| Formula | Space group | Case | Theory | Remark | Result | observed |
|---|---|---|---|---|---|---|
| K4HfSe4 | P42/nmc | - | r2SCAN+rVV10 | - | crystallographic density Dx 3.53 g/cc; decomposition energy (negative if stable) 6 meV per atom; atomisation energy per atom 3.85 eV atom⁻¹ | - |
| Sr2TaN3 | C2/c | - | the study of doping limits (r2SCAN+rVV10, against HSE06's band edges) | - | n-type dopability limit below the conduction-band minimum (CBM) -0.23 eV; p-type doping limit relative to the valence band maximum 0.43 eV; larger of the doping-limit offsets EC − E_lim(n) and E_lim(p) − EV 0.43 eV | - |
| BeSiAs2 | Pna21 | - | r2SCAN+rVV10 | - | hydrogenic acceptor binding energy 66.4 meV; acceptor Bohr radius 10.3 angstrom; hydrogenic donor binding energy 100.2 meV; hydrogenic donor radius 6.1 angstrom; static dielectric constant for point-charge screening 10.4 | - |
| Ag2HgGeS4 | Pc | - | HSE06 hybrid DFT | - | calculated minimum direct band gap 1.58 eV; bandgap calculated with spin–orbit coupling (SOC) 1.57 eV; crystallographic density Dx 5.47 g/cc; decomposition energy (negative if stable) -15 meV per atom | Ag2HgGeS4 (orthorhombic): density = 5.629 g/cm³ (X-ray density) |
| GaHf3N2 | P63/mmc | - | r2SCAN meta-GGA | - | crystallographic density Dx 12.46 g/cc; decomposition energy (negative if stable) 51 meV per atom; atomisation energy per atom 6.73 eV atom⁻¹; Fermi-level density of states 0.37 per eV per atom | - |
| RbAg3Al2 | Cmcm | interstitial phosphorus atom | r2SCAN meta-GGA | in a cell of 24 atoms | Eb of one added P atom -0.12 eV; effective volume of one added phosphorus atom 29.4 Å^3 | - |
| YIrGe | Pnma | face: (1 0 1), rich: Ge | r2SCAN meta-GGA | - | minimum surface energy over (101) terminations at the highest allowed germanium chemical potential 1.14 J/m² | - |
| Zr7N8 | P-1 | (-212) surface | r2SCAN meta-GGA | - | workfunction 2.30 eV | - |
| MgTi4N5 | I4/m | (001) surface | RPBE | on (001), next to N and Ti | RPBE energy barrier for dissociative chemisorption of N2(g) 4.20 eV; transition-state energy ETS for dissociative adsorption of N2 with the RPBE functional 4.199 eV; DFT-RPBE energy of side-by-side N2 dissociation products 3.10 eV | - |
| Sr3PdGe3 | C2/m | - | r2SCAN+rVV10 | - | degree of elongation of the equilibrium particle shape 1.16; flatness of the equilibrium crystal habit 1.09; Wulff area fraction of the main facet family 24 %; area-weighted mean surface energy from the Wulff construction 0.835 J/m²; formation energy ΔEf for a 5 nm crystallite -0.566 eV atom⁻¹; sphericity of the equilibrium crystal shape 0.93 | - |
| Co2Ni7 | P-31m | - | r2SCAN meta-GGA | - | magnetic moment 0.97 μB per atom | - |
| MnWO4 (manganese tungstate) | P2/c | - | r2SCAN+U | - | largest local moment 4.18 μ_B; net magnetization 0.00 T; energy gain of the FM state over the most stable alternative spin configuration -6 meV per magnetic atom | ordered moment = 4.5 μB (wolframite, monoclinic P2/c, for Mn, 9 K, neutron diffraction) |